DFT results

monoclinic AgFeGa₄Se₈ (C2) | PET-OMat-S (machine-learned potential) | ΔE_f: -0.44 eV atom⁻¹
monoclinic TiZrSe₃Te (P2₁/m) | DFT (PBE) (remark: doubtful: it includes the strain energy of another functional's geometry) | ΔE_f: -1.15 eV atom⁻¹
D03-ordered Fe₃Al, 5 GPa | r2SCAN meta-GGA | electronic density of states near the Fermi level (within about 0.2 eV): 0.899 states/eV per atom | ⟨v_F⟩: 3.116 10⁵ m/s | spin polarisation of the electronic states near the Fermi level: -59.76 % | largest local magnetic moment (spin contribution): 2.479 Bohr magnetons; vs lab value: Fe3Al (Fm-3m) at ambient pressure: ordered moment = 2.14 μB (for Fe, Fe I site)
Zn4TeSe3 (R3m) | DFT (PBEsol) (remark: without LO-TO splitting) | highest optical phonon frequency at Γ: 234 cm⁻¹
tetragonal Al₄AsSb₃ (I4̄2m), +2.4% (001) biaxial strain | PET-OMAD-S (machine-learned potential) | ΔE vs. the undeformed cell: 7.753 meV atom⁻¹ | mean biaxial stress (tension positive): 1.807 GPa
tetragonal H (I4/mmm), [001] axis strained uniaxially by -2.4% | GW (G0W0 from LDA) | calculated band-gap energy: 14.27 eV; vs lab value: unstrained H2 (solid, P63/mmc): band gap = 15.0 eV (solid molecular hydrogen)
rock-salt GaN (Fm3̄m) | DFT (PBEsol) | VRH shear modulus G: 153.6 GPa | E_Hill: 377.4 GPa | elastic stiffness constant C11: 355.1 GPa | elastic stiffness constant C12: 170.1 GPa | elastic stiffness constant C44: 215.7 GPa; vs lab value: GaN (P63mc): shear modulus = 123 GPa (isotropic average of measured elastic constants), Young's modulus = 323 GPa (single crystal, 298 K)
rhombohedral PtSTe (R3m) | PBE+D3(BJ) | average volume per atom: 20.4 Å^3/atom
tetragonal Mg₃ZnO₄ (P4/mmm), 10 GPa | PBE+D3 | average volume per atom: 9.0 Å^3/atom
double perovskite Ba₂NiMoO₆ (Fm3̄m) | DFT (PBE) | largest local magnetic moment (spin contribution): 1.605 Bohr magnetons; vs lab value: ordered moment = 2.04 μB (for Ni, by neutron diffraction, on a powder)
TiSiC2 (Ima2) | DFT (PBEsol) | crystal density: 3.578 g/cc | ⟨d_NN⟩: 1.926 Å | unit cell dimension a: 6.378 Å | unit cell dimension b: 6.508 Å | c: 8.942 Å
trigonal MgZnO₂ (P3̄m1) | DFT (PBEsol) | average volume per atom: 9.5 Å^3/atom
rhombohedral GaAlS₃ (R3̄) | SevenNet-l3i5 (machine-learned potential) | lowest ω_opt(Γ) (< 0 if imaginary): 74.42 cm⁻¹
rhombohedral GaAlAsSb (R3m), [11̄00]–[112̄0] shear strain: +4.5% | DFT (PBE) | calculated minimum vertical band gap: 0.218 eV
MgZn2O3 (P63mc), +1% biaxial strain in the (10-10) plane | rigid-ion Morse (force field) | average volume per atom: 11.9 Å^3/atom
tetragonal Hg₂SSe (P4̄m2), [001] axis strained uniaxially by +1% | r2SCAN meta-GGA (remark: without LO-TO splitting) | highest optical phonon frequency at Γ: 224 cm⁻¹